Within HSE06, a (110) slab of BaSn2O3 in C2/c, no. 15 (5.0 Å film) is found to have an E_surf of 0.2 J m-2.
An As dopant on a Se site in ordered CaSe0.5Te0.5 in P4/mmm, no. 123 (25% As) was studied in PBEsol (remark: doubtful: the cell isn't fully relaxed), where its calculated largest eigenvalue gap in the neighborhood of the Fermi level equals 1.122 eV and its calculated HOMO-LUMO gap equals 0.000 eV.
The (110) surface of Hf3ZrCo2 in Pmc21 (7.6 Å film) was studied in r²SCAN, where its density of states within about 0.2 eV of the Fermi energy equals 0.800 states/eV per atom.
The (101) surface of TaSn2 in I4/mcm (6.5 Å film) was studied in rVV10 (remark: doubtful: the cells may differ in a second way, such as a distortion that only some of them made, so their differences needn't come from the stated change), where its density of states within about 0.2 eV of the Fermi energy equals 0.730 states/eV per atom.
Within r²SCAN+SOC, Si substituting for Ga in Cr3GaN in R-3m (1 in 7) is found to have a substitutional energy of -0.3 eV.
Within HISS, a (10-10)-cut slab of MnNi5 (about 7 Å thick ({11-20} on the underlying hexagonal axes), with Pt for the outermost Ni) is found to have a magnetic moment of 1.3 μB per atom.
ordered SnS1.5Se0.5 in P-1, no. 2 was studied in r²SCAN+rVV10, where its calculated direct gap E_g,dir equals 1.374 eV.
Within r²SCAN, La3W2N6 in I4/mmm, no. 139 is found to have a V/N of 15 Å^3/atom.
Within HSE06, a (100) slab of ZnInNO in Pca2_1, no. 29 (14.7 Å film) is found to have a VBM depth below vacuum of 5.9 eV.
A (11-20) slab of Hf3RhS6 in R-3, no. 148 (9.1 Å film) was studied in HSE03 (remark: doubtful: it includes the strain energy of another functional's geometry), where its E_surf equals 0.6 J m-2.
Within HSE06, a (100) slab of KLi2F3 in I4/mmm, no. 139 (3.8 Å film) is found to have an EA of 0.9 eV.
Within HSE06, Cl substituting for O (site 1 of 3) in Ca2HfPbO6 in P21/c (1 in 24) is found to have a calculated largest eigenvalue gap in the neighborhood of the Fermi level of 2.550 eV and a calculated HOMO-LUMO gap of 0.000 eV.
A neutral Nb vacancy (next to 6 Nb, 5 Si and 4 Ti) in Ti5Nb5Si6 in Cm, no. 8 (48-atom cell) was studied in r²SCAN, where its density of states within about 0.4 eV of the Fermi energy equals 0.689 states/eV per atom.
Within SOGGA, Ba6Zn3InGe4 in C2, no. 5 is found to have a density of states within about 0.4 eV of the Fermi energy of 0.645 states/eV per atom.
Within SevenNet-0 (machine-learned potential), MgYAuAg in F-43m is found to have a V/N of 21 Å^3/atom.
Cd2Zn2S3Te in P3m1 was studied in PBEsol, where its V/N equals 24 Å^3/atom.
Within PET-OMat-S (machine-learned potential), a Mn dopant on a Pd site (site 1 of 2) in TiAl3-type TaPd3 (1 in 27) is found to have a substitutional energy of 0.9 eV.
A neutral Ta-on-Co antisite (next to 8 Co, 1 Nb and 3 W) in TaNbW2Co12 in P3m1, no. 156 (48-atom cell, from the pure elements) was studied in PET-OMat-S (machine-learned potential), where its formation energy E_f equals 1.3 eV.
An O dopant on a F site in K2NaCuF6 elpasolite (16.7% O) was studied in PBEsol, where its total spin magnetic moment of the cell equals 1.009 μ_B and its maximum atom-resolved spin moment equals 0.321 μ_B.
Within PBEsol, CaZn2Sb2 in Amm2, no. 38 is found to have an E_f of -0.4 eV/atom.
Within HISS, a (001) slab of V4Rh in C2/m, no. 12 (13.1 Å film) is found to have a workfunction of 3.9 eV.
Within r²SCAN, LuCuO3 in Pnma, no. 62 is found to have a calculated largest eigenvalue gap in the neighborhood of the Fermi level of 0.426 eV and a calculated HOMO-LUMO gap of 0.426 eV.
Within r²SCAN, Sc6GaZn in Amm2, no. 38 is found to have a V/N of 21 Å^3/atom.
Within PBEsol, a Pt dopant on an Al site in MgAl2O4 in I4_1/amd, no. 141 (1 in 8) is found to have a substitutional energy of 8.0 eV.
An In dopant on a Mg site (site 1 of 3) in Mg5YAg6 in P2/m, no. 10 (20% In) was studied in BEEF-vdW, where its density of states within about 0.4 eV of the Fermi energy equals 0.304 states/eV per atom.
Within TASK, Ti5Nb3C2N6 in Pm is found to have a density of states within about 0.4 eV of the Fermi energy of 0.364 states/eV per atom.
CdHg3SSe3 in Amm2, no. 38 was studied in Stillinger-Weber (force field), where its isotropic shear modulus μ (Hill approximation) equals 23.14 GPa, its Hill-averaged Young's modulus equals 60.87 GPa, its maximum zone-centre phonon frequency ω_max of the modelled cell equals 345.6 cm^-1, its enthalpy of mixing ΔH_mix from the Amm2 end members Cd4SSe3 and Hg4SSe3 equals 2.586 meV atom⁻¹, its Voigt-Reuss-Hill Poisson ratio ν_VRH equals 0.315 and its longitudinal acoustic velocity (polycrystalline average) equals 3.385 km/s.
Within HSE06, Se substituting for Ta in Ba2BiTaO6 in R-3 (1 in 4) is found to have a calculated largest eigenvalue gap in the neighborhood of the Fermi level of 2.667 eV and a calculated HOMO-LUMO gap of 0.000 eV. As measured, Ba2BiTaO6 (R-3) has a band gap of 3.2 eV (film, 40 nm, optical absorption).
The (100) surface of Rb2PdP2 in Cmcm (9.7 Å film) was studied in r²SCAN, where its workfunction equals 2.4 eV.
Within SevenNet-l3i5 (machine-learned potential), Sc3GeTe2 in Fddd, no. 70 is found to have an E_f of -1.1 eV/atom.
Within r²SCAN, Cs2BaCdHgS4 in Cm, no. 8 is found to have an electron band mass of 0.34 m_0.
A neutral Te-on-Sn antisite (site 1 of 2) in PbSn2HgTe4 in P2/m, no. 10 (32-atom cell, from the pure elements) was studied in PBEsol, where its formation energy E_f equals 0.7 eV.